First-principles data

Formula, Symmetry, Case, Functional, Remark, Magnetic moment [Bohr magnetons per atom], experiment
Cr₂LaSiGeC, P4mm, -, r2SCAN meta-GGA, -, 0.59, -
Ru5Al3, Cmmm, -, r2SCAN meta-GGA, not the ground state, 0.28, -
MgMoF6, P-31c, -, r2SCAN meta-GGA, -, 0.25, -
VLaSrO₄, Cmmm, -, HISS, -, 0.29, -
CaFe2Si2, I4/mmm, -2% uniaxial strain along [001], HSE06 hybrid DFT, -, 0.45, -
VSe (vanadium monoselenide), P6₃/mmc, -1% (0001) biaxial strain, TASK, not the ground state, 1.50, -
Pb₄VTaNb₂Sb₄, I4mm, -, LAK, -, 0.18, -
Mo2VS6, C2/m, -, optB88-vdW, -, 0.02, -
V2NbSe4Te2, P-6m2, -, DFT-LDA, doubtful: the smearing may have much effect on the result, 0.11, -
RhFeBaO₆, P312, at 1.5 GPa, PBEsol+SOC, doubtful, 0.12, -
CoLi₂Sr₂O₂Se₂, I4/mmm, -, r2SCAN meta-GGA, -, 0.26, -
AlRhU, P6̄2m, "uniaxial strain ∥ [0001]: +2.25%, transverse dimensions constant", optB88-vdW, -, 0.65, "unstrained AlRhU (P-62m): saturation moment per atom 0.35 μB (single crystal, 2 K, SQUID magnetometry)"